{"formula": "RuCo2Ni2Al5", "sg": "R3m", "xc": "HSEsol", "computed energy gap [eV]": 0.00}
{"formula": "ZrRuCoAl", "sg": "F-43m", "xc": "r²SCAN", "K_0 [GPa]": 193}
{"formula": "SrMg2InGe", "sg": "I4mm", "case": "at 4.5 GPa", "xc": "PBEsol+D3(BJ)", "electronic density of states near the Fermi level (within about 0.2 eV) [states/eV per atom]": 0.264}
{"formula": "C14 TiCr2", "sg": "P63/mmc", "case": "-3% biaxial strain in the (0001) plane", "experiment": "unstrained TiCr2 (P63/mmc): volume = 14.05 Å³/atom (diffraction)", "xc": "HISS", "average volume per atom [Å³/atom]": 12.5}
{"formula": "half-Heusler NiMnSb", "sg": "F-43m", "case": "+0.75% biaxial strain in the (001) plane", "experiment": "unstrained NiMnSb (F-43m): ordered moment = 3.85 μB (for Mn, XMCD sum rules)", "xc": "r²SCAN", "electronic density of states near the Fermi level (within about 0.2 eV) [states/eV per atom]": 0.269, "mean Fermi velocity ⟨v_F⟩ [10⁵ m/s]": 8.045, "spin polarization ratio near the Fermi energy [%]": 63.33, "largest single-site spin moment (m_max) [Bohr magnetons]": 3.902}
{"formula": "ZrTiSn2Se2", "sg": "P4mm", "xc": "SOGGA", "single-crystal elastic constant C33 [GPa]": 223.0, "single-crystal elastic constant C44 [GPa]": 27.32, "ν_VRH": 0.303}
{"formula": "Cs3ScF6", "sg": "Fm-3m", "case": "on the lattice of Rb3ScF6", "xc": "HSE06+BSE", "binding energy E_bind of the lowest momentum-direct exciton [eV]": 2.277, "E_X (lowest bright state) [eV]": 6.532, "onset of the high-absorption region (α ≥ 10/μm) [eV]": 7.161, "optical reflectivity at a wavelength of 589 nm [%]": 5.378, "n at 589 nm": 1.604}
{"formula": "Fe6Si", "sg": "R-3m", "case": "at 5 GPa", "xc": "PBEsol+DMFT", "maximum dynamically screened moment of a d shell in the paramagnetic state [Bohr magnetons]": 2.010, "largest instantaneous d-shell magnetic moment [Bohr magnetons]": 2.417}